Simulation summary

| formula | symmetry | case | method | remark | calculated energy band gap [eV] | expt. |
|---|---|---|---|---|---|---|
| CuGaF4 | P-43m | at 4 GPa | DFT (LDA) | - | 0.00 | - |
| monoclinic AgCd2GaSe4 | Cm | - | DFT (LDA) | - | 0.00 | AgCd2GaSe4 (Pmn21): band gap = 1.7 eV (293 K, optical absorption edge) |
| trigonal ZrAs2O6F2 | P-3m1 | +2.4% uniaxial deformation along [0001] | B1WC | - | 5.65 | - |
| monoclinic In4AlPAs4 | Cm | +2% equibiaxial strain in (001) | DFT-HSE06 | - | 0.80 | - |
| cubic MgScCuZn | F-43m | - | DFT (LDA) | - | 0.00 | - |
| monoclinic Mn5Fe | Cm | -1.6% equibiaxial strain in (100) | HSEsol | - | 0.00 | - |
| Ti3Co3NiPtAl2 | Cm | -3.6% uniaxial strain along [010] | PBEsol+DMFT | - | 0.00 | - |
| orthorhombic Sc6Ru3Ir2 | Immm | - | DFT-HSE06 | - | 0.00 | - |
| TaCu5 | P4/mmm | - | TPSS | - | 0.00 | - |
| monoclinic FeCo4Si | C2/m | - | DFT-PBEsol | - | 0.00 | - |
| Y4Ni2ZnGa | R-3m | - | r2SCAN+rVV10 | - | 0.00 | - |
| Sn2Ta2SSe7 | P3m1 | -0.8% biaxial strain in the (0001) plane | HSE06+D3(BJ) | - | 0.00 | - |
| delafossite silver gallium oxide | R-3m | (0001) biaxial strain, ε_∥ = +2.25%, ε_⊥ = 0 | DFT-HSE06 | - | 1.94 | unstrained AgGaO2 (3-layer polytype, R-3m): band gap = 2.5 eV (powder, diffuse reflectance) |
| C6H3I3 | C2/c | - | HSE06+D3 | - | 3.41 | - |
| AuCu2Li | I-4m2 | - | vdW-DF3-opt1 | - | 0.00 | - |
| orthorhombic HgZn4S3Se2 | Imm2 | - | DFT-HSE06 | - | 2.03 | - |
| orthorhombic zinc telluride | Pnma | external pressure of 0.5 GPa | PBE0 | - | 2.72 | ZnTe (cubic, F-43m) at ambient pressure: band gap = 2.25 eV (300 K) |
| rhombohedral Pb3CdTe4 | R-3m | - | PBE0 | - | 1.28 | - |
| rhombohedral MgB2GeO6 | R-3 | - | DD-RSH-CAM | - | 8.96 | - |
| trigonal Hf5Se9Te | P3m1 | -1% equibiaxial strain in (0001) | rev-vdW-DF2 | - | 0.00 | - |
| orthorhombic CaAgSb | Pnma | +0.5% equibiaxial strain in (001) | r2SCAN+D4+SOC | doubtful: the gap is so narrow that the bands may be crossed or inverted | 0.10 | - |
| hexagonal CsCuSe | P63/mmc | - | DFT (LDA) | - | 0.35 | - |
| tetragonal Ti2WP2 | P4/mbm | in the unit cell of Ti2WB2 | HSE12s | - | 0.00 | - |
| monoclinic Fe2CoMn3 | P2/m | in the unit cell of Fe2CoPt3 | DFT-PBEsol | - | 0.00 | - |
| rhombohedral In2MoWN6 | R3 | - | mBEEF | - | 1.70 | - |
| monoclinic barium orthogermanate | P21/c | - | DFT-HSE06 | - | 5.82 | - |
| PuPt2 | Fd-3m | - | v2-sregTM | - | 0.00 | band gap = 0 eV (MgCu2 type, metallic, no gap) |
| MoPt5Cu4 | P4/mmm | +2% biaxial strain in the (001) plane, other dimensions held | DFT-r2SCAN | - | 0.00 | - |
| tetragonal In2Cu2BiSb | P-4m2 | external pressure of 4 GPa | SCAN | - | 0.00 | - |
| monoclinic C28H20N2O4 | C2/c | external pressure of 1.5 GPa | r2SCAN+rVV10 | - | 1.06 | - |
| orthorhombic AuCu2GeTe4 | Fmm2 | - | DFT-HSE06 | - | 0.00 | - |
| orthorhombic Mo2InGaO8 | Imm2 | sheared by +1.5% between the [001] and [010] axes | DFT-PBEsol | - | 0.00 | - |